Formula & Symmetry & Case & Functional & Remark & Result & experimental value \\
\hline
Zr2Ti2PbAs & No. 107 & - & r²SCAN & - & V/N 19.6 Å3/atom & - \\
Ba2ZrMnO6 & Fm-3m & - & MS-B86bl & not the ground state & V/N 13.4 Å3/atom & - \\
Mg2Zn2SeTe3 & P-4m2 & on the lattice of Cd2Zn2SeTe3 & HSE & - & average nearest-neighbor distance 2.679 angstrom; mean bond length between the Mg site and its 4 nearest neighbours 2.792 angstrom & - \\
Ca2GeS3 & No. 164 & - & GGA-PBEsol & - & formation enthalpy -1.52 eV/atom & - \\
CrB-type strontium monosilicide & No. 63 & - & GGA-PBEsol & - & V/N 26.8 Å3/atom & volume 27.64 Å³/atom (diffraction) \\
Cd4PbS3Te2 & No. 160 & - & SevenNet-0+D3(BJ) (machine-learned potential) & - & V/N 30.6 Å3/atom & - \\
ZnCd2O3 & No. 36 & - & r2SCAN+rVV10 & - & V/N 14.4 Å3/atom & - \\
MgLaGe2 & No. 123 & on the lattice of MgLaSn2 & HSE & - & lowest optical phonon frequency at Γ (imaginary shown as negative) -61.42 1/cm & - \\
CaMnF6 & R-3 & - & HISS & without LO-TO splitting & top zone-centre optical mode 675 1/cm & - \\
Ca2AuP & No. 160 & - & r²SCAN & - & electron band mass 0.48 m_0 & - \\
NaSrP & No. 129 & - & r²SCAN & - & formation enthalpy -0.78 eV/atom & - \\
beryllium oxide & No. 136 & - & GW (G0W0@r2SCAN) & - & calculated band gap 10.21 eV & BeO (P63mc): band gap 10.4 eV \\
HgRhNiIn & F-43m & on the lattice of MgRhNiIn & HSE & - & average DOS within approximately ±0.2 eV of the Fermi level 0.259 states/eV per atom; spin polarization near E_F 30.70 %; max. atomic spin moment m_s 0.354 Bohr magnetons & - \\
Pb3ZnSTe3 & Amm2 & - & HSE & - & formation enthalpy -0.45 eV/atom & - \\
LuTiSi & No. 129 & - & DFT-LDA & - & formation enthalpy -0.71 eV/atom & - \\
Mg3Sb2 & P-3m1 & +1.5% uniaxial strain along [0001] & PET-OMat-S (machine-learned potential) & - & V/N 26.8 Å3/atom & unstrained Mg3Sb2 (P-3m1): volume 26.18 Å³/atom (diffraction) \\